Computed values

We ran DFT (LDA) on tetragonal W2SiC (No. 123) and found that its density of states within about 0.2 eV of the Fermi level is 0.601 states/eV per atom and its mean Fermi velocity is 4.984 10⁵ m/s.

We ran DFT-HSE06 on trigonal ordered Hf0.5Ti0.5S2 (No. 164) (+1% biaxial strain in the (0001) plane) and found that its calculated smallest direct gap is 1.205 eV.

We ran DFT-r2SCAN on hexagonal ThCs2F6 (No. 189) and found that its volume is 19.4 Å³ per atom.

We ran WC on monoclinic HgCd6SeTe6 (No. 8) (remark: doubtful: it includes the strain energy of another functional's geometry) and found that its energy of formation is -0.36 eV per atom.

When orthorhombic VZrHf2N4 (No. 65) is calculated with DFT-PBEsol, the density is 10.61 g/cm³, the mean distance to the nearest neighbour is 2.191 Å, the lattice constant a is 6.228 Å, the lattice constant b is 8.857 Å, the lattice constant c is 3.150 Å and the mean distance from the V site to its 6 nearest neighbours is 2.168 Å.

We ran DFT-HSE06 on cubic STO (-3% biaxial strain in the (111) plane) and found that its calculated smallest direct gap is 3.569 eV. Measurements on unstrained SrTiO3 (cubic perovskite, Pm-3m) find a smallest direct gap of 3.75 eV.

We ran DFT-PBE on cubic FeMn12La (No. 226) and found that its net moment is 0.00 μB per atom.

We ran LAK on monoclinic FeTaO4 (iron(III) tantalate) (No. 12) (remark: doubtful: it includes the strain energy of another functional's geometry) and found that its energy of formation is -2.66 eV per atom.

When orthorhombic PbMg (No. 51) (+2% uniaxial strain along [010]) is calculated with DFT-PBE (remark: doubtful: the cell may not be fully relaxed), the density of states within about 0.2 eV of the Fermi level is 0.427 states/eV per atom, the mean Fermi velocity is 11.44 10⁵ m/s, the energy relative to the unstrained cell is 2.106 meV/atom and the uniaxial stress, positive in tension is 0.276 GPa.

We ran GW (G0W0 from PBE) on tetragonal NaTlCl2 (No. 123) and found that its calculated smallest direct gap is 4.941 eV.

We ran PET-OMAD-S (machine-learned potential) on NbCu (P4/mmm) and found that its energy of formation is 0.08 eV per atom.

When orthorhombic NbFePb2O6 (No. 25) is calculated with DFT-PBE, the hole mass (harmonic mean over directions) is 3.237 m_e.

We ran DFT-PBE on Ir2PtCoSi4 (Pm) and found that its density is 11.06 g/cm³, its mean distance to the nearest neighbour is 2.379 Å, its lattice constant a is 5.446 Å, its lattice constant b is 3.381 Å, its lattice constant c is 6.126 Å and its β of the conventional cell is 90.53 °.

When rhombohedral ordered In0.5Sc0.25Al0.25N (No. 160) is calculated with DFT-PBEsol, the lattice constant a is 3.163 Å, the lattice constant c is 30.93 Å, the density is 6.648 g/cm³, the mean distance to the nearest neighbour is 2.210 Å, the shortest distance from Al to its first shell of neighbours is 2.125 Å and the longest distance from Al to its first shell of neighbours is 2.146 Å.

We ran DFT-PBE on Cu2InGaO4 (P-3m1) (-1.2% biaxial strain in the (0001) plane) and found that its lattice constant a is 3.153 Å, its lattice constant c is 11.74 Å, its density is 6.169 g/cm³, its mean distance to the nearest neighbour is 1.926 Å, its shortest distance from O to its first shell of neighbours is 1.862 Å and its longest distance from O to its first shell of neighbours is 2.065 Å.

When orthorhombic Ga4AgAu (No. 31) (-0.8% biaxial strain in the (010) plane) is calculated with DFT-PBEsol, the longest distance from Au to its first shell of neighbours is 2.870 Å and the strain normal to the (010) plane is 0.942 %.

We ran bond-order (force field) on zincblende gallium(III) arsenide (No. 216) (-0.8% uniaxial strain along [110]) (remark: without LO-TO splitting) and found that its top optical phonon is 307 cm⁻¹. In experiments on unstrained GaAs (F-43m), the highest zone-centre phonon is 268.2 cm⁻¹ (far-infrared ellipsometry).

When tetragonal Sc2CdTe4 (No. 82) is calculated with HSEsol, the calculated band gap is 2.23 eV.

We ran DFT-PBE on monoclinic Bi3Ge (No. 8) and found that its energy of formation is 0.11 eV per atom.

We ran DFT-PBEsol on orthorhombic TaSbO5 (No. 38) and found that its volume is 13.7 Å³ per atom.

We ran DFT-PBE on tetragonal Hf2BiKO6 (No. 123) and found that its energy of formation is -2.55 eV per atom.

We ran HSE06@PBE on theta-aluminum oxide (+2% uniaxial strain along [001]) and found that its calculated band gap is 6.37 eV. In experiments on unstrained Al2O3 (θ, C2/m), the band gap is 7.4 eV.

When hexagonal Ru4SiPd (No. 187) is calculated with DFT-r2SCAN, the net moment is 0.53 μB per atom.

We ran PBE+U on tetragonal PbAu2Eu2 (No. 127) and found that its largest spin moment on one atom is 6.750 μB.

When orthorhombic FeSnH2 (No. 65) is calculated with DFT-PBE, the net moment is 0.51 μB per atom.

We ran DFT-PBE on hexagonal Cu5W (No. 182) and found that its density of states within about 0.4 eV of the Fermi level is 0.692 states/eV per atom.

When wurtzite aluminum nitride (-0.5% uniaxial strain along [1-100]) is calculated with GW (G0W0 from PBE), the calculated smallest direct gap is 5.690 eV. Measurements on unstrained AlN (hexagonal, P63mc) find a band gap of 6.3 eV.

When rhombohedral ordered In0.8Ga0.2P (No. 160) is calculated with PET-MAD-S 1.6 (machine-learned potential), the bulk modulus is 67 GPa.

When AlHf3C2 MAX phase is calculated with DFT-r2SCAN, the density is 10.65 g/cm³, the mean distance to the nearest neighbour is 2.380 Å, the lattice constant a is 3.281 Å, the lattice constant c is 19.61 Å and the mean distance from the Hf site to its first shell of neighbours is 2.289 Å. In the lab, AlHf3C2 (P63/mmc) shows a density of 10.65 g/cm³ (theoretical density from lattice parameters) and a = 3.28, c = 19.66 Å.

When monoclinic Sn3TiS4Se4 (No. 8) (-3% uniaxial strain along [100]) is calculated with DFT-PBEsol, the volume is 23.7 Å³ per atom.

We ran PET-OMat-S+D3(BJ) (machine-learned potential) on Mo3WS8 (Imm2) and found that its volume is 17.5 Å³ per atom.

When monoclinic ScAlO3 (scandium aluminate) (No. 8) is calculated with vdW-DF2, the energy of formation is -3.57 eV per atom.